Computed values

Task: estimate the HISS result for ordered Mg0.5Cd0.5S0.25Se0.75 (P3m1, trigonal).
Answer: calculated band gap 2.71 eV

Q: What does HSE06 hybrid DFT give for InAl2P2As (P3m1, trigonal)?
A: The calculated band gap is 1.43 eV.

Q: What does HISS give for YNbGe (P4/nmm, tetragonal)?
A: The calculated band gap is 0.00 eV.

Task: estimate the B3LYP+SOC result for CdO (cadmium monoxide) (R3m, rhombohedral).
Answer: calculated band gap 1.35 eV
In experiments on CdO (Fm-3m), the optical gap is 2.5 eV (direct).

Q: What does DFT (PBEsol) give for Ga3AsP2 (Cmc21, orthorhombic)?
A: The calculated band gap is 0.99 eV.

Q: What does HSE06 hybrid DFT give for ZnInAlSe3S (P1, triclinic)?
A: The calculated band gap is 2.59 eV.

Task: estimate the HSEsol result for Co2Si3 (P-3m1).
Answer: calculated band gap 0.00 eV

Task: estimate the HISS+SOC result for SnMgSe2 (P63mc).
Answer: calculated band gap 1.53 eV

Task: estimate the HSE03+SOC result for Li2AgSO4F (P-42m, tetragonal).
Answer: calculated band gap 3.59 eV

Q: What does HISS give for Li2PbGeS3Se (Cm) (+2% biaxial strain in the (010) plane)?
A: The calculated band gap is 3.02 eV.

Q: What does r2SCAN meta-GGA give for BiTiO3 (R-3c, rhombohedral)?
A: The calculated band gap is 0.00 eV.

Q: What does HSEsol give for PbB2ZrO6 (R-3, rhombohedral)?
A: The calculated band gap is 5.35 eV.

Task: estimate the HSE06 hybrid DFT result for TiCuGe (P-62m).
Answer: calculated band gap 0.00 eV

Task: estimate the HSE06+D3(BJ) result for ordered Bi2Te1.5S1.5 (Pmn21, orthorhombic) (+0.75% [010]/[100] shear strain).
Answer: calculated band gap 1.19 eV
Measurements on unstrained Bi2Te1.5S1.5 (alloy, R-3m) find a band gap of 0.2 eV (ARPES at 10-80 K).

Task: estimate the r2SCAN meta-GGA result for Pb2CGe (P-4m2).
Answer: calculated band gap 0.00 eV

Task: estimate the DFT (PBEsol) result for ordered Mg0.5Zn0.5O (P-3m1, trigonal) (uniaxial [0001] strain of +1%).
Answer: calculated band gap 1.82 eV
In experiments on Mg0.5Zn0.5O (alloy), the band gap is 4.5 eV (film).

Task: estimate the HSE06 hybrid DFT result for AgZnHgI5 (P1, triclinic).
Answer: calculated band gap 2.75 eV

Q: What does r2SCAN meta-GGA give for ordered GaAs0.25Sb0.75 (I-42m, tetragonal)?
A: The calculated band gap is 0.43 eV.
Measurements on GaAs0.25Sb0.75 (alloy, F-43m) find a band gap of 0.68 eV (polycrystal, 300 K, optical).

Task: estimate the DFT-LDA result for CuAg2Al (I4/mmm, tetragonal) (using the CuAg2In cell parameters).
Answer: calculated band gap 0.00 eV

Q: What does DFT-LDA give for Ti2TaVGe2 (P-4m2)?
A: The calculated band gap is 0.00 eV.

Q: What does r²SCANh give for HfO2 (hafnium(IV) oxide) (C2/m, monoclinic)?
A: The calculated band gap is 6.38 eV.
Experiment gives HfO2 (phase not stated) a band gap of 5.6 eV (approximate, gate dielectric).

Q: What does HSE06 hybrid DFT give for BeZn5SSe5 (Pm, monoclinic) (pressure: 1.5 GPa)?
A: The calculated band gap is 2.84 eV.

Task: estimate the AM05 result for MgTiCuIn (P4mm, tetragonal).
Answer: calculated band gap 0.00 eV

Q: What does B1WC give for RbAu3S2 (P-3m1, trigonal) (using the CsAu3S2 cell parameters)?
A: The calculated band gap is 3.18 eV.

Q: What does HSE06 hybrid DFT give for HfCuAl (Immm)?
A: The calculated band gap is 0.00 eV.

Task: estimate the rVV10 result for Xe (xenon) (P63/mmc, hexagonal) (pressure: 3 GPa).
Answer: calculated band gap 6.04 eV
Experimentally, Xe (solid, Fm-3m) at ambient pressure has a band gap of 9.3 eV (55 K).

Q: What does DD-RSH-CAM give for NiSiO3 (nickel metasilicate) (R-3, rhombohedral) (uniaxial [0001] strain of -2.25%)?
A: The calculated band gap is 7.86 eV.

Task: estimate the DD-r²SCANH result for Rb2SICl3Br2 (Fmm2, orthorhombic) (using the Cs2SICl3Br2 cell parameters).
Answer: calculated band gap 3.11 eV

Task: estimate the r2SCAN meta-GGA result for BeCd3Te4 (Cm, monoclinic).
Answer: calculated band gap 1.53 eV

Task: estimate the CAM-B3LYP result for LuInC3N6 (R3c, rhombohedral).
Answer: calculated band gap 7.00 eV

Task: estimate the r2SCAN meta-GGA result for Mg2Sc3AlO8 (R-3m, rhombohedral).
Answer: calculated band gap 4.78 eV

Task: estimate the MS-PBEl result for Ba4PTe2I (I4/mmm, tetragonal).
Answer: calculated band gap 1.23 eV